Nb2CAs MAX phase (space group P63/mmc) was studied in r2SCANh, where its lattice constant a equals 3.335 Å and its lattice constant c equals 11.840 Å. When Nb2CAs (P63/mmc) is measured, a = 3.31, c = 11.9 Å (MAX phase).
Within MS2, C$_{2}$GeTi$_{3}$ (space group #194) is found to have a lattice constant a of 3.080 Å and a lattice constant c of 17.751 Å. Experiment gives it a = 3.084, c = 17.8 Å (powder, energy-dispersive XRD).
Within MS2, rutile tin dioxide is found to have a lattice constant a of 4.792 Å and a lattice constant c of 3.225 Å. In the lab, SnO2 (P42/mnm) shows a = 4.74 Å.
Within PBEsol, orthorhombic iodine (space group #64) is found to have a lattice constant a of 7.506 Å, a lattice constant b of 4.389 Å and a lattice constant c of 9.630 Å. When it is measured, a = 4.79 Å (oC8, on the paper's own axes).
Within HSEsol, CdI2-type VCl2 (space group P-3m1) is found to have a lattice constant a of 3.539 Å and a lattice constant c of 6.325 Å. Measurements on VCl2 (P-3m1) find a = 3.601, c = 5.835 Å (CdI2 type).
CaI$_{2}$ (calcium iodide) (space group #164) was studied in B3LYP (remark: it relaxed far from the starting structure), where its lattice constant a equals 4.627 Å and its lattice constant c equals 10.992 Å. As measured, it has a = 4.48, c = 6.96 Å (diffraction).
fluorite-type cobalt disilicide (space group #225) was studied in revPBE+D3, where its lattice constant a equals 5.272 Å. Experimentally, it has a = 5.364 Å (cubic).
TiOCl (titanium(III) oxychloride) (space group #59) was studied in revPBE (remark: it relaxed far from the starting structure), where its lattice constant a equals 3.294 Å, its lattice constant b equals 4.053 Å and its lattice constant c equals 9.937 Å. In the lab, it shows a = 3.361, b = 3.786, c = 8.045 Å (diffraction, on the paper's own axes).
magnesite (magnesium carbonate) was studied in optB86b-vdW, where its lattice constant a equals 4.662 Å and its lattice constant c equals 14.978 Å. In the lab, it shows a = 4.634, c = 15.019 Å.
kamiokite (Fe$_{2}$Mo$_{3}$O$_{8}$) was studied in MS2, where its lattice constant a equals 5.761 Å and its lattice constant c equals 9.993 Å. Measurements on Fe2Mo3O8 (P63mc) find a = 5.773, c = 10.054 Å (hexagonal kamiokite, paramagnetic, 300 K, powder X-ray diffraction refinement).
Nb$_{5}$Si$_{3}$ (pentaniobium trisilicide) (space group #140) was studied in r2SCAN+rVV10, where its lattice constant a equals 6.574 Å and its lattice constant c equals 11.857 Å. In the lab, it shows a = 6.583 Å (α, tetragonal).
Heusler GeLiPd$_{2}$ (space group #225) was studied in PBE, where its lattice constant a equals 6.080 Å. In the lab, it shows a = 6.008 Å (Heusler L21, 300 K, powder XRD).
GaMo$_{4}$S$_{8}$ (space group #216) was studied in BLYP, where its lattice constant a equals 10.032 Å. As measured, it has a = 9.74 Å (diffraction).
Within r²SCAN, TeCl$_{4}$ (tellurium tetrachloride) (space group #15) is found to have a lattice constant a of 17.297 Å, a lattice constant b of 10.714 Å, a lattice constant c of 15.487 Å and a cell angle β of 116.74 degrees.
FeSiO$_{3}$ (ferrous metasilicate) (space group #61) was studied in r2SCAN+D4, where its lattice constant a equals 5.213 Å, its lattice constant b equals 18.491 Å and its lattice constant c equals 8.967 Å. Measurements on FeSiO3 (Pbca) find a = 5.236 Å (293 K, powder X-ray diffraction, on the paper's own axes).
Heusler GaMn$_{2}$V (space group #225) was studied in r2SCAN+D3, where its lattice constant a equals 6.009 Å. When GaMn2V (Fm-3m) is measured, a = 5.905 Å (L21, 298 K).
Ba$_{2}$In$_{2}$Se$_{5}$ (space group #61) was studied in revPBE+D3, where its lattice constant a equals 12.177 Å, its lattice constant b equals 13.608 Å and its lattice constant c equals 13.045 Å. Experimentally, it has a = 12.225, b = 13.657, c = 13.182 Å (diffraction, on the paper's own axes).
mixed-valence perovskite AuBr$_{3}$Cs was studied in vdW-DF2, where its lattice constant a equals 8.058 Å and its lattice constant c equals 11.740 Å. When AuBr3Cs (I4/mmm) is measured, a = 7.787 Å (tetragonal distorted perovskite, single crystal, 298 K, single-crystal X-ray diffraction).
Within AM05, InF$_{3}$ (indium fluoride) (space group #167) is found to have a lattice constant a of 5.585 Å and a lattice constant c of 14.399 Å. When it is measured, a = 5.419, c = 14.43 Å (VF3 type).
CsGdHgSe$_{3}$ (space group #63) was studied in revPBE+D3, where its lattice constant a equals 4.233 Å, its lattice constant b equals 15.918 Å and its lattice constant c equals 11.021 Å. Measurements on it find a = 4.276, b = 15.877, c = 11.114 Å (153 K, diffraction, on the paper's own axes).
Within optB88-vdW, CeN (cerium nitride) (space group #225) is found to have a lattice constant a of 5.063 Å. Experimentally, it has a = 5.021 Å (B1).
Cr2N (space group P-31m) was studied in PBEsol, where its lattice constant a equals 4.721 Å and its lattice constant c equals 4.355 Å. Experiment gives it a = 4.795, c = 4.469 Å (hexagonal).
Mg2GeSe4 (space group Pnma) was studied in revPBE, where its lattice constant a equals 13.772 Å, its lattice constant b equals 8.027 Å and its lattice constant c equals 6.438 Å.
Within r²SCAN, BaCuSF (barium copper sulfur fluoride) (space group #129) is found to have a lattice constant a of 4.092 Å and a lattice constant c of 9.071 Å. Experiment gives it a = 4.123, c = 9.033 Å.
Bi2O2Se (space group I4/mmm) was studied in rVV10, where its lattice constant a equals 3.955 Å and its lattice constant c equals 12.490 Å. Experiment gives it a = 3.88, c = 12.16 Å (tetragonal layered).
Within r²SCAN, CsCl-type LuPd (space group #221) is found to have a lattice constant a of 3.416 Å. Experiment gives LuPd (Pm-3m) a = 3.422 Å (diffraction).
monoclinic B2S3 (space group P21/c) was studied in revTPSS (remark: it relaxed far from the starting structure), where its lattice constant a equals 6.520 Å, its lattice constant b equals 10.908 Å, its lattice constant c equals 18.996 Å and its cell angle β equals 83.12 degrees.
Within HSEsol, LiSrBO3 (space group P21/c) is found to have a lattice constant a of 6.465 Å, a lattice constant b of 6.617 Å, a lattice constant c of 7.675 Å and a cell angle β of 123.20 degrees. Experimentally, it has a = 6.476, b = 6.684 Å (diffraction, on the paper's own axes).
goslarite (ZnSO$_{4}$·7H$_{2}$O) was studied in revTPSS, where its lattice constant a equals 6.808 Å, its lattice constant b equals 11.989 Å and its lattice constant c equals 12.235 Å.
Within HSE06+D3, pyrite-type osmium ditelluride is found to have a lattice constant a of 6.317 Å. In experiments on it, a = 6.37 Å (C2 (pyrite type)).
Within SCAN, zircon-type lutetium phosphate (space group #141) is found to have a lattice constant a of 6.783 Å and a lattice constant c of 5.941 Å. Experiment gives it a = 6.792, c = 5.955 Å (diffraction).
Within BLYP, Tl2Ba2CaCu2O8 (space group I4/mmm) is found to have a lattice constant a of 3.938 Å and a lattice constant c of 30.839 Å. When Tl2Ba2CaCu2O8 (I4/mmm) is measured, a = 3.856, c = 29.34 Å (Tl-2212, tetragonal I4/mmm, single crystal, X-ray diffraction).